Calculated properties

When PbWO4 (I41/a) at ambient pressure is measured, the density is 8.24 g/cm³. When PbWO4 (stolzite, I41/a) at ambient pressure is measured, a = 5.463, c = 12.055 Å. Within r2SCAN meta-GGA, scheelite-type PbWO4 (I41/a) (at 6 GPa) is found to have an a-axis lattice constant of 5.386 Å, a lattice parameter c of 11.63 Å, a volumetric mass density of 8.956 g/cm3, an average nearest-neighbor distance of 1.909 Å and an average distance from the Pb site to its 8 nearest neighbors of 2.557 Å.

ordered CoSn0.5Si0.5 (Imm2) (-3% biaxial strain in the (100) plane, other dimensions held) was studied in DFT-LDA, where its mean density of states in a window of roughly ±0.4 eV centred on EF equals 0.595 states/eV per atom.

Within rigid-ion Morse (force field), ilmenite-type zinc metagermanate (+1% biaxial strain in the (10-10) plane) is found to have a volume of 9.9 Å³ per atom.

Experiment gives unstrained PbS (Fm-3m) a highest zone-centre phonon of 65 cm⁻¹ (at 300 K). rock-salt lead sulphide (+1% biaxial strain in the (001) plane, other dimensions held) was studied in GGA-PBE (remark: without LO-TO splitting), where its highest-frequency Γ mode without LO–TO splitting equals 45 cm-1.

A sheet of hafnium(IV) selenide was studied in GGA-PBE, where its electron affinity (EA) equals 4.94 eV.

A sheet of BaBi2Te4 (on the lattice of PbBi2Te4) was studied in GGA-PBEsol, where its electron affinity (EA) equals 4.37 eV.

WHfSe4 (P-6m2) was studied in optB88-vdW, where its E_form equals -0.84 eV/atom.

Within revPBE, tantalum monophosphide (P63/mmc) is found to have a mean density of states in a window of roughly ±0.2 eV centred on EF of 0.360 states/eV per atom and a Fermi-surface average of vF of 3.675 10⁵ m/s.

CdZnSn2O6 (R3) was studied in HSE06@PBE, where its calculated energy gap equals 2.89 eV.

Within EAM (force field), Co6PtNi (P-6m2) is found to have a bulk modulus B0 of 197 GPa.

In experiments on unstrained ZrW2 (Fd-3m), the volume is 18.51 Å³/atom (diffraction). C15 ZrW2 (+2.25% biaxial strain in the (001) plane) was studied in PET-MAD-S 1.6 (machine-learned potential), where its volume equals 19.1 Å³ per atom.

Within GGA-PBEsol, ordered Ga0.5Al0.5As (Pmc21) (remark: doubtful) is found to have an electron effective mass of 0.09 mₑ.